Computed values

With DFT-r2SCAN, we obtain for the (101) surface of LaAlO (P4/nmm) an E$_{vac}$ − E$_{F}$ of 2.26 eV.
Calculations on CH (R$\bar{3}$m) with rev-vdW-DF2 yield a ΔH$_{f}$ of -0.10 eV atom⁻¹.
Calculations on BaGe$_{2}$B$_{6}$ (R3m) with DFT-r2SCAN yield a D$_{calc}$ of 4.35 g/cm3, a formation energy with respect to competing phases of 262 meV per atom and a cohesive energy E$_{c}$ of 5.34 eV atom⁻¹.
With DFT-r2SCAN, we obtain for InN (F-43m) a mean atomic volume of 15.6 A^3/atom. As measured, InN (P63mc) has a volume of 15.39 Å³/atom (diffraction).
Calculations on a (410) slab of SnONH (Pnma) with r2SCAN+rVV10 yield a surface energy γ of 1.49 J m⁻².
With DFT-r2SCAN, we obtain for ZnAl$_{2}$SiAs$_{4}$ (I$\bar{4}$2m) a D$_{calc}$ of 4.18 g/cm3, a formation energy with respect to competing phases of 6 meV per atom and a cohesive energy E$_{c}$ of 3.55 eV atom⁻¹.
Calculations on the (0001) surface of KSr2Ir (R-3m) with r2SCAN+rVV10 yield a surface energy γ of 0.18 J m⁻².
With r2SCAN+rVV10, we obtain for MgHg$_{2}$Cd$_{2}$Se$_{5}$ (I$\bar{4}$m2) a net spin moment of 0.00 μB per atom.
Calculations on GeSi$_{2}$As$_{3}$ (C2/m) with r2SCAN+rVV10 yield a ΔH$_{f}$ of -0.10 eV atom⁻¹.
With DFT-r2SCAN, we obtain for the (110) surface of Ta4Ga2C (Fd-3m) a surface energy γ of 2.52 J m⁻².
With DFT-HSE06, we obtain for ZrMo$_{6}$S$_{8}$ (P$\bar{1}$) a computed energy gap of 0.91 eV.
Calculations on Hf$_{2}$Rh$_{5}$PtB (P4/mmm) with DFT-r2SCAN yield a net spin moment of 0.00 μB per atom.